Simulation summary

W₂IrCu [Pmm2], at the lattice parameters of W₂IrPt by LDA → computed E_g 0.00 eV
KLaTe₂ [R3̄m] by PBEsol (remark: without LO-TO splitting) → highest-frequency Γ mode without LO–TO splitting 146 cm^-1
B33 ZrNi [Cmcm] by PBEsol → λ_e-ph 0.408, 300 K electron mean free path 5.179 nm
NaCl-type YS, at a pressure of 1.5 GPa by LDA (VWN) → N(E) within ~0.2 eV of E_F 0.431 states/eV per atom, average Fermi velocity 9.147 10⁵ m/s
B4 ZnO, under uniaxial strain of +2.25% in the [0001] direction, other dimensions fixed by PBEsol (remark: without LO-TO splitting) → highest-frequency Γ mode without LO–TO splitting 521 cm^-1; vs observed: ZnO (P63mc): highest zone-centre phonon 552 cm⁻¹ (the silent B1 mode, at 10 K, by inelastic neutron scattering, on a single crystal)
fcc Sr by PBEsol → cell volume per atom 51.8 Å³/atom; vs observed: volume 56.32 Å³/atom (diffraction)
In₂AlN₃ [P3̄m1] by PBEsol → unit cell dimension a 3.143 angstrom, c 7.782 angstrom, ρ 7.447 g cm⁻³, mean nearest-neighbour (NN) spacing 2.199 angstrom, shortest bond length from N to its first coordination sphere 2.122 angstrom, first-shell N bond distance (max.) 2.304 angstrom
cubic SrF2 [Fm-3m], -0.8% biaxial strain in the (001) plane by HSE06@PBE → computed direct gap E_g,dir 9.213 eV
rock-salt ScBi [Fm3̄m] by revTPSS → elastic modulus C44 20.25 GPa, Hill-averaged Poisson ratio 0.276, longitudinal wave speed c_L in a polycrystal 3.684 km/s, v_t (polycrystal) 2.048 km/s, θ_D from elastic constants 227.3 K
fluorite-type AuIn₂, (111)-plane biaxial strain: +3% by r2SCAN → N(E) within ~0.2 eV of E_F 0.350 states/eV per atom, average Fermi velocity 11.49 10⁵ m/s, mean in-plane normal stress in the tension-positive convention 3.248 GPa
HfZrC [R3m], at the lattice parameters of HfTiC by PBEsol → mean nearest-neighbour (NN) spacing 2.200 angstrom, mean distance between the zirconium site and the 3 closest atoms 2.225 angstrom
B2 LuHg by PET-OMAD-S (machine-learned potential) (remark: without LO-TO splitting) → highest-frequency Γ mode without LO–TO splitting 87 cm^-1
B2 ScCd [Pm3̄m] by PBEsol → compression modulus 76 GPa
2H-CuInO2 [P63/mmc], at 2 GPa by PET-MAD-S 1.6+D3(BJ) (machine-learned potential) → cell volume per atom 13.3 Å³/atom; vs observed: CuInO2 (R-3m) at ambient pressure: volume 13.60 Å³/atom (diffraction)
MgCaO₂ [R3̄m] by LDA+U → cell volume per atom 11.0 Å³/atom
TlYTe₂ [R3̄m] by PBEsol → Voigt–Reuss–Hill shear modulus 21.88 GPa, VRH-averaged elastic modulus E 54.64 GPa, elastic modulus C11 62.75 GPa, elastic modulus C12 17.10 GPa, elastic modulus C13 26.59 GPa
B1 TiC by PBEsol → N(E) within ~0.2 eV of E_F 0.149 states/eV per atom, Voigt–Reuss–Hill shear modulus 189.2 GPa, VRH-averaged elastic modulus E 459.6 GPa, elastic modulus C11 559.0 GPa, elastic modulus C12 123.1 GPa, elastic modulus C44 172.2 GPa; vs observed: shear modulus 182 GPa (cubic, 293 K, polycrystal average from single-crystal data), Young's modulus 430 GPa (298 K), C11 513 GPa (halite, single crystal), C12 113 GPa (NaCl structure), C44 175 GPa (NaCl structure)
GaAlN2 [R3m], -1.6% biaxial strain in the (0001) plane by PBEsol → compression modulus 216 GPa
rock-salt KBr [Fm3̄m] by PBEsol → cell volume per atom 35.2 Å³/atom; vs observed: volume 35.94 Å³/atom (diffraction)
zinc-blende InP [F4̄3m], +1.5% [001] uniaxial strain by GFN1-xTB (tight binding) → E_strain 0.891 meV per atom, uniaxial stress σ (positive in tension) 0.736 GPa
AlB2-type MgB₂, -0.8% [0001] uniaxial strain by PBEsol → ab-plane ρ × λ 8.463 10⁻¹⁶ Ω m², c-axis resistivity scaling figure of merit (ρ_0λ) 10.02 10⁻¹⁶ Ω m², E_strain 0.456 meV per atom, uniaxial stress σ (positive in tension) -2.248 GPa
ilmenite-type CdGeO₃ by PBEsol (remark: without LO-TO splitting) → highest-frequency Γ mode without LO–TO splitting 671 cm^-1
KSnP [P6₃mc], at the lattice parameters of KSnAs by HSE06 → computed direct gap E_g,dir 1.044 eV
TiWMoAl5 [P4/mmm] by PBEsol → formation enthalpy -0.18 eV per atom